Computed values

compound	space group	case	measured	functional	remark	result
Rb2Co4Zn2O7	P42/mnm	-	-	PBE+U	-	net moment 0.00 μB per atom
Li2ScAlO4	P-3m1	-	-	revPBE	-	volume 11.7 Å³ per atom
HfSiO4 (hafnium silicate)	R-3m	biaxially strained by +1.5% in the (0001) plane	unstrained HfSiO4 (I41/amd): volume 10.73 Å³/atom (diffraction)	DFT-PBE	-	volume 23.6 Å³ per atom
Mo4Ag	Fmmm	-	-	DFT-PBE	-	energy of formation 0.19 eV per atom
CoPtGeSi	Pmn2_1	-	-	DFT-PBE	-	density of states within about 0.2 eV of the Fermi level 0.210 states/eV per atom
AgTlSe2	I-4m2	-	AgTlSe2 (P-31m): volume 28.01 Å³/atom (diffraction)	r2SCAN+rVV10	-	volume 24.6 Å³ per atom
AuZn3	P-6m2	-	-	MACE-MPA-0 (machine-learned potential)	-	bulk modulus 78 GPa
W2MoReS8	P-6m2	-	-	PBE+D3(BJ)	-	energy of formation -0.83 eV per atom
ScB7N8	Cmm2	-	-	PBE+D3(BJ)	-	density 2.683 g/cm³; mean distance to the nearest neighbour 1.484 Å; lattice constant a 5.321 Å; lattice constant b 11.92 Å; lattice constant c 4.542 Å; mean distance from the Sc site to its 3 nearest neighbours 1.853 Å
ordered Ba0.5Sr0.5ZrO3	P4/mmm	-	-	HSE06@PBE	-	calculated band gap 5.12 eV
CePbGa2O6	R32	ε_[0001] = -2.25%, uniaxial	-	DFT-PBE	-	energy relative to the unstrained cell 4.098 meV/atom; uniaxial stress, positive in tension -4.657 GPa
In2CuSn	Pm	-	-	DFT-r2SCAN	-	density of states within about 0.2 eV of the Fermi level 0.328 states/eV per atom; mean Fermi velocity 9.581 10⁵ m/s
BaSnO3 (barium stannate)	Pm-3m	cell parameters taken from SrSnO3	unstrained BaSnO3 (Pm-3m): smallest direct gap 3.5 eV (single crystal, onset of direct absorption, approximate, ellipsometry)	rSCAN	-	calculated smallest direct gap 2.712 eV
ordered Mg0.5Cd0.5Te	P4/mmm	ε_[001] = -1%, uniaxial	-	PET-OMAD-S (machine-learned potential)	-	energy relative to the unstrained cell 0.827 meV/atom; uniaxial stress, positive in tension -1.026 GPa
hexagonal potassium lithium sulfate	-	-	refractive index 1.474 (hexagonal 6, at 546 nm, in the basal plane), size of the birefringence 0.0006 (II, at 546.1 nm)	DFT-PBE	-	lowest optical phonon at the zone centre (negative if imaginary) 44.62 cm⁻¹; mean electronic relative permittivity 2.217; long-wavelength refractive index (mean over directions) 1.489; birefringence (extraordinary less ordinary index) 0.001
sphalerite-type zinc telluride	-	-	formation enthalpy -119.3 kJ/mol (298 K)	PBE+D3(BJ)	-	energy of formation -0.22 eV per atom
CoNiGeSi	Pmn21	-	-	WC	doubtful: it includes the strain energy of another functional's geometry	energy of formation -0.43 eV per atom
Ge2SiC	P-6m2	at a pressure of 1 GPa	-	rev-vdW-DF2	-	calculated band gap 0.00 eV
CuAu-ordered Ga0.5Al0.5N	-	-	-	DFT-PBE	-	density 4.622 g/cm³; mean distance to the nearest neighbour 1.923 Å; lattice constant a 3.168 Å; lattice constant c 4.463 Å; shortest distance from Ga to another atom 1.968 Å
LaBi2FeO6	R3	-	-	DFT-PBE	-	volume 15.5 Å³ per atom
Al5BAs6	P3m1	-	-	DFT-PBEsol	-	shear modulus (Hill average) 39.80 GPa; Young's modulus (Hill average) 101.8 GPa; elastic constant C11 129.1 GPa; elastic constant C12 51.00 GPa; elastic constant C13 39.35 GPa; elastic constant C33 173.3 GPa
ordered GaSe0.25S0.75	P3m1	biaxially strained by +1.5% in the (0001) plane	-	PBE+D3	-	hole mass (harmonic mean over directions) 0.310 m_e
BiSbSe2I2	P2_1/m	-	-	DFT-HSE06	-	calculated band gap 1.85 eV
RuRh	Pm-3m	-	-	DFT-PBE	-	energy of formation 0.51 eV per atom
GeSb2Te4 (GST124)	I-4m2	at a pressure of 1 GPa	-	DFT (LDA)	-	volume 29.6 Å³ per atom
Au4PbSiP2As2	Amm2	-	-	DFT (LDA)	doubtful: it includes the strain energy of another functional's geometry	energy of formation 0.12 eV per atom
Zr4Co4BiSb3	P-43m	-	-	DFT-PBE	-	energy of formation -0.68 eV per atom
TiMo3S4Se4	Pmm2	-	-	GFN1-xTB (tight binding)	doubtful: the cell isn't fully relaxed	volume 18.1 Å³ per atom
Mg2Cu	P6_222	-	-	PW91	-	density of states within about 0.4 eV of the Fermi level 0.320 states/eV per atom
V5CN4	R-3m	biaxially strained by +1% in the (11-20) plane	-	PET-OMAD-S (machine-learned potential)	-	volume 8.6 Å³ per atom
RbTlO	P4/nmm	-	-	revPBE+D3(BJ)	doubtful: it relaxed to a cell whose proportions differ from the given one's by over 8%	energy of formation -0.81 eV per atom
Ti4Co7Ge3Si3	R3m	-3% biaxial strain in the (0001) plane, other dimensions held	-	PET-OMat-S (machine-learned potential)	-	energy relative to the unstrained cell 34.11 meV/atom; mean in-plane stress, positive in tension -15.42 GPa